Gd4GaSbS9 (Aea2): calculated and measured properties

Density. Calculations give 5.45 g/cm³ with DFT (r2SCAN). Measurements give 5.54 g/cm³ (orthorhombic, single crystal, X-ray density).

Volume. Calculations give 21.63 Å³/atom with PBE+D3, 22.54 Å³/atom with DFT (r2SCAN), 24.67 Å³/atom with vdW-DF2, 21.77 Å³/atom with HSEsol, 22.56 Å³/atom with hybrid DFT (HSE06), 23.47 Å³/atom with revPBE, 21.5 Å³/atom with DFT-PBEsol, 22.06 Å³/atom with r²SCAN+D3, 23.76 Å³/atom with RPBE, 20.84 Å³/atom with DFT (LDA), 22.56 Å³/atom with r²SCANh, 22.55 Å³/atom with PBE0, 23.96 Å³/atom with B3LYP and 22.76 Å³/atom with DFT-PBE. In the lab it is 22.16 Å³/atom (293 K, diffraction).

Band gap. Calculations give 1.58 eV with DFT (LDA), 0.73 eV with HLE17, on the r²SCAN structure, 2.39 eV with r²SCAN+U, with Gd³⁺ and U = 5 eV, on the r²SCAN structure, 7.89 eV with LC-ωPBE, on the r²SCAN structure, 1.23 eV with BLYP, 1.56 eV with DFT-PBEsol, 1.15 eV with vdW-DF2, 1.45 eV with DFT-PBE, 3.11 eV with hybrid DFT (HSE06), 2.47 eV with r²SCAN+D3, 2.80 eV with LAK, on the r²SCAN structure, 3.82 eV with PBE0, 2.48 eV with DFT (r2SCAN) and 2.81 eV with LAK. Experiment gives 2.41 eV (orthorhombic).